Hf3Ti5N8 (space group P2/m), +1% biaxial strain in the (001) plane by r2SCAN meta-GGA → unit-cell parameter a 5.405 Å, lattice parameter b 3.119 Å, lattice parameter c 10.10 Å, ρ_calc 8.789 g/cm3, average nearest-neighbor distance 2.159 Å, smallest first-neighbour distance of titanium 2.120 Å
3C-SiC (space group F-43m) by DFT (PBE) → volume 10 Å^3/atom; vs measured: volume = 10.35 Å³/atom (diffraction)
MnFe4B2P (space group I4/mcm) by DFT (PBE) → formation enthalpy -0.4 eV atom⁻¹
AlIn (space group P4/mmm), +4.5% axial strain in the [001] direction by r2SCAN meta-GGA (remark: doubtful) → average vF 14.78 10⁵ m/s, strain energy Es 8.067 meV per atom
Ba4Mg2In2Si3Ge (space group Fmm2) by r2SCAN meta-GGA → calculated bandgap 0.0 eV
MnFePt (space group P3m1) by DFT (PBEsol) (remark: not the ground state) → formation enthalpy 0.1 eV atom⁻¹
cubic ZrO2 (space group Fm-3m), at 7.5 GPa by GW (G₀W₀@LDA) → calculated minimum direct energy gap 5.356 eV; vs measured: ZrO2 (monoclinic, P21/c) at ambient pressure: smallest direct gap = 5.3 eV (electron energy loss spectroscopy)
AlGa2P3 (space group I-4m2), +3% isotropic strain within the (001) plane by GFN1-xTB (tight binding) → strain energy Es 12.05 meV per atom, average in-plane normal stress (+ tensile, − compressive) 2.821 GPa
GaSb (space group I-4m2) by DFT-LDA → volume 22 Å^3/atom
CoPd (space group C2/m) by PET-OMat-S (machine-learned potential) → volume 13 Å^3/atom
cubic SrSnO3 (space group Pm-3m), +2% uniaxial strain along [111], other dimensions held by TPSS (remark: doubtful) → direction-averaged hole mass mh (harmonic mean) 1.016 m_0
BiSbSeTe2, two-dimensional structure by rSCAN (remark: doubtful) → EA 4.5 eV
YScGaN3 (space group P3m1) by B3LYP → calculated minimum direct energy gap 3.383 eV
HfTa3C4 (space group C2/m) by PET-OMat-S (machine-learned potential) → volume 12 Å^3/atom
MgV2O6 (space group C2/m), -1.6% axial strain in the [100] direction by DFT (PBEsol) → volume 13 Å^3/atom; vs measured: unstrained MgV2O6 (C2/m): volume = 11.28 Å³/atom (diffraction)
Fe2Co3Ag3 (space group P4mm) by DFT (PBEsol) (remark: doubtful) → spin polarisation near the Fermi level -50.85 %
W4BS (space group I-4m2) by DFT (PBEsol) → DOS near EF (about ±0.2 eV) 0.633 states/eV per atom
sulvanite-type Cu3TaSe4 (space group P-43m) by PET-MAD-S 1.6 (machine-learned potential) → volume 23 Å^3/atom
SnSiC2 (space group P63mc) by DFT (PBE) → unit-cell parameter a 3.342 Å, lattice parameter c 11.04 Å, ρ_calc 5.312 g/cm3, average nearest-neighbor distance 1.967 Å, smallest first-neighbour distance of carbon 1.872 Å, maximum distance from C to its first-shell neighbors 2.213 Å
Ga3Al3N4As2 (space group Pmm2), +2% [010] uniaxial strain, lateral dimensions fixed by PET-MAD-S 1.6 (machine-learned potential) → strain energy Es 3.649 meV per atom, σ (uniaxial, tension positive) 4.125 GPa
TaNb2N3 (space group Immm) by r2SCAN meta-GGA → DOS near EF (about ±0.2 eV) 0.443 states/eV per atom
Ca2GaTaO6 (space group I4/m) by DFT (PBEsol) (remark: doubtful) → electron effective mass m* 0.82 m_0
Co2Pt3PdNi2 (space group Pmm2), -3% isotropic strain within the (100) plane by EAM (force field) → strain energy Es 14.06 meV per atom, average in-plane normal stress (+ tensile, − compressive) -6.238 GPa
SiGe (space group P3m1), under an applied pressure of 1 GPa by Tersoff (force field) (remark: without LO-TO splitting) → top zone-centre optical mode 523 cm⁻¹; vs measured: Si0.5Ge0.5 (diamond-type random alloy, Fd-3m): highest zone-centre phonon = 490 cm⁻¹ (film, 300 K, Raman scattering)